As measured, bulk HfO2 (monoclinic, P21/c) has a smallest direct gap of 5.61 eV (powder, 300 K, diffuse reflectance). With WC, we obtain for the (010) surface plane of monoclinic HfO2 in C2/m, no. 12 (11.8 Å thick film) a computed smallest direct gap of 3.972 eV.
Calculations on the (110) surface plane of orthorhombic Bi3SbS6 in Cmc2_1, no. 36 (8.5 Å thick film) with sX-LDA yield an electron affinity of 3.87 eV.
Calculations on the (110) surface of MgAgBi in F-43m (21.1 Å film) with hybrid DFT (HSE06) (remark: doubtful: it includes the strain energy of another functional's geometry) yield a surface energy of 0.52 J/m2.
Calculations on TaW2Sn in Ama2 with hybrid DFT (HSE06) yield a density of states within about 0.4 eV of the Fermi level of 0.349 states/eV per atom.
Calculations on Mo3PtS4Te4 in R3m with PBEsol+DMFT yield a largest lasting moment of a d shell in the paramagnet of 0.000 μB, a largest instantaneous moment of a d shell of 1.731 μB and a mass enhancement of the quasiparticles of 1.029.
Calculations on trigonal CoS2O6F2 in P-3, no. 147 with rVV10 yield a largest spin moment on one atom of 2.612 μB.
With DD-r2SCANH, we obtain for orthorhombic Ba3SiS3O2 in Cmm2, no. 35 a median energy of the optical transitions of 9.093 eV.
Calculations on the (10-10) surface plane of rhombohedral ZnRh4Hf2Sc in R-3m, no. 166 (5.2 Å thick film) with DFT (r2SCAN) yield a surface energy of 2.03 J/m2.
With HISS, we obtain for the (100) surface plane of tetragonal SnPtRuSc in I-4m2, no. 119 (8.6 Å thick film) (remark: doubtful: it includes the strain energy of another functional's geometry) a surface energy of 1.88 J/m2.
With PET-OMat-S (machine-learned potential), we obtain for neutral interstitial H (H_i) in tetragonal CuIrBa2O6 in I4/m, no. 87 (relative to the pure elements, supercell of 30 atoms) (remark: not the ground state) a formation energy of -0.98 eV.
Calculations on neutral interstitial N (N_i) in rhombohedral Al3PtLa2 in R-3m, no. 166 (relative to the pure elements, supercell of 24 atoms) with hybrid DFT (HSE06) (remark: doubtful: it includes the strain energy of another functional's geometry) yield a formation energy of -0.62 eV.
Calculations on cubic CoMoNb2 in Fm-3m, no. 225 with SevenNet-l3i5 (machine-learned potential) yield a shear modulus (Hill average) of 17.93 GPa, a Young's modulus (Hill average) of 52.15 GPa, an elastic constant C11 of 209.4 GPa, an elastic constant C12 of 180.3 GPa, an elastic constant C44 of 20.66 GPa and a Poisson's ratio (Hill average) of 0.454.
Calculations on orthorhombic GeSi11 in Fmm2, no. 42 with DFT (r2SCAN) yield a lattice constant a of 9.425 Å, a lattice constant b of 11.57 Å and a lattice constant c of 28.37 Å.
Calculations on hexagonal NiCoLa in P-6m2, no. 187 with PBEsol+DMFT yield a largest lasting moment of a d shell in the paramagnet of 0.416 μB and a largest instantaneous moment of a d shell of 1.490 μB.
With MS-B86bl, we obtain for K substituting for Sr (7-fold site) in Sr4HgPb2 in R-3m (1 in 16) (remark: doubtful: it includes the strain energy of another functional's geometry) a substitution energy of 1.37 eV.
Calculations on a neutral Hf-on-Mn antisite defect (Hf_Mn) in rhombohedral GaMn3Hf2 in R-3m, no. 166 (relative to the pure elements, supercell of 24 atoms) with DFT (LDA) (remark: doubtful: it includes the strain energy of another functional's geometry) yield a formation energy of 0.69 eV.